{"formula": "orthorhombic perovskite barium titanate", "case": "under biaxial strain of -1.6% in the (001) plane", "xc": "rigid-ion Morse (force field)", "remark": "doubtful", "cell volume per atom [Å³/atom]": 13, "experiment": "unstrained BaTiO3 (Amm2): volume 12.85 Å³/atom (diffraction)"}
{"formula": "Sr2Ti2Sb2OF2", "sg": "I4/mmm", "case": "+1.5% equibiaxial strain in (001), other strain components zero", "xc": "PBE", "electronic DOS in a window of about ±0.2 eV centered on the Fermi energy [states/eV per atom]": 0.414, "strain energy [meV atom⁻¹]": 4.943, "avg. in-plane stress (+ = tension) [GPa]": 2.737}
{"formula": "6H-SiC", "sg": "P63mc", "xc": "GFN1-xTB (tight binding)", "energy relative to the R3m phase [meV atom⁻¹]": 3.54}
{"formula": "Zr2P2ClBr", "case": "atomically thin sheet, biaxial in-plane strain ε = +1%", "xc": "HSE06", "remark": "doubtful: the step to a band edge, which was taken from another method's bands, may not hold here", "CBM depth below vacuum [eV]": 3.6}
{"formula": "Hf2Ti3N5", "sg": "I4/mmm", "xc": "PBEsol", "formation energy from the elements [eV atom⁻¹]": -1.9}
{"formula": "GeC5Si2", "sg": "Cm", "case": "uniaxially strained by +2% along [100]", "xc": "r2SCAN", "strain energy [meV atom⁻¹]": 6.834, "stress along the uniaxial loading direction (positive for tension) [GPa]": 11.51}
{"formula": "Co4Ni3Cu", "sg": "Pmmm", "xc": "LDA", "a [angstrom]": 3.400, "unit-cell parameter b [angstrom]": 3.512, "length of lattice vector c [angstrom]": 6.804, "ρ [g cm⁻³]": 9.717, "average nearest-neighbor distance [angstrom]": 2.397, "distance from copper to the closest atom in its first coordination shell [angstrom]": 2.426}
{"formula": "Pt3Cu", "sg": "Pmmm", "case": "uniaxial [001] strain of +2.4%, laterally clamped", "xc": "SCAN", "electronic DOS in a window of about ±0.2 eV centered on the Fermi energy [states/eV per atom]": 1.330, "mean carrier speed at the Fermi energy [10⁵ m/s]": 2.858}
{"formula": "Cs2TlFeF6", "sg": "Fm-3m", "xc": "PBEsol", "remark": "without LO-TO splitting", "highest-frequency Γ mode without LO–TO splitting [cm^-1]": 496}
{"formula": "MgV2O4", "sg": "Cmcm", "xc": "PBE", "formation energy from the elements [eV atom⁻¹]": -2.3}
{"formula": "SnSiO4", "sg": "I-4m2", "xc": "HSE06", "computed minimum direct band gap [eV]": 4.626}
{"formula": "Ga2S2Te", "sg": "I41md", "xc": "HSE06@PBE", "computed band gap [eV]": 2.9}